DFT results

PET-OMat-S (machine-learned potential) gives Ge1 Se1 Sn3 Te3 (R3m) a volume per atom of 32 Å^3/atom. GGA-PBEsol predicts that Cd3 S4 Zn1 (P-43m) has a volume per atom of 23 Å^3/atom. PET-MAD-S 1.6 (machine-learned potential) gives Hf1 Ti3 (Imm2) a volume per atom of 19 Å^3/atom. r²SCAN predicts that Cd1 Hg1 Te2 (P-4m2) has a volume per atom of 35 Å^3/atom. GGA-PBE predicts that C1 Ge1 O16 Si4 Sn2 (C2) has a volume per atom of 15 Å^3/atom. PET-MAD-S 1.6 (machine-learned potential) gives HfZr2TiO8 (Cmmm) a volume per atom of 12 Å^3/atom. r²SCAN gives Ru2Rh (C2/m) a volume per atom of 14 Å^3/atom. PBE+D3(BJ) predicts that B1 lithium chloride has a volume per atom of 16 Å^3/atom. As measured, LiCl (Fm-3m) has a volume of 17.00 Å³/atom (diffraction).